{"formula": "lithium niobite", "sg": "R3m", "xc": "PBEsol", "volume [Å³ per atom]": 9.5, "lab value": "LiNbO2 (P63/mmc): volume = 9.66 Å³/atom (diffraction)"}